- Cu₃CdTi₄O₁₂ (space group #204): PBEsol E_form -2.12 eV per atom
- α-BeH₂: r²SCAN0 bulk modulus B 28 GPa
- schreibersite (Fe₃P): LDA lattice parameter along the a axis 8.762 angstrom, c 4.274 angstrom; vs measured: a = 9.09, c = 4.446 Å (Fe3P type)
- iridarsenite (IrAs₂): vdW-DF2 E_form -0.33 eV per atom
- Nb₅Ga₃ (space group #140): PBE+D3 atomic volume 16.4 Å3/atom; vs measured: volume 16.78 Å³/atom (diffraction)
- EuIrGe₃ (space group #107): rev-vdW-DF2 lattice parameter along the a axis 4.435 angstrom, c 10.053 angstrom; vs measured: a = 4.43, c = 10.041 Å (tetragonal BaNiSn3-type, powder XRD)
- GaMo4S8 (space group F-43m): r²SCAN+D4 E_form -0.95 eV per atom
- Ba₂GdInSe₅ (space group #36): r²SCAN+D3 lattice parameter along the a axis 4.286 angstrom, unit-cell parameter b 18.866 angstrom, c 13.324 angstrom; vs measured: a = 4.269, b = 18.79, c = 13.269 Å (153 K, diffraction, on the paper's own axes)
- chalcopyrite CuAlS2 (space group I-42d), on the r2SCAN structure: DD-RSH-CAM with spin-orbit coupling calculated smallest valence-to-conduction band separation at the same k-point 3.94 eV; vs measured: band gap 3.5 eV (chalcopyrite, 298 K)
- NaBa₄Sb₃O₁₂ (space group #229): PBE (remark: of the electrons alone, at long wavelengths) RI 2.10, refractive index anisotropy (Δn) 0.000
- cubic FeS₂: PBEsol net magnetic moment μ 0.00 μ_B/atom
- AlBr₃ (space group #14): r²SCAN+D4 atomic volume 33.2 Å3/atom; vs measured: volume 34.16 Å³/atom (293 K, diffraction)
- LiYbW₂O₈ (space group #13): r²SCAN0 E_form -2.68 eV per atom
- LuNi₂B₂C (space group #139): optB86b-vdW lattice parameter along the a axis 3.453 angstrom, c 10.525 angstrom; vs measured: a = 3.464, c = 10.631 Å (diffraction)
- Li₂SiO₃ (space group #36), based on the r2SCAN crystal structure: HISS calculated smallest valence-to-conduction band separation at the same k-point 8.58 eV
- Y₃Ga₅O₁₂ (space group #230): r²SCAN+D3 (remark: of the electrons alone, at long wavelengths) RI 1.96, refractive index anisotropy (Δn) 0.000; vs measured: refractive index 1.93 (single crystal, at 633 nm)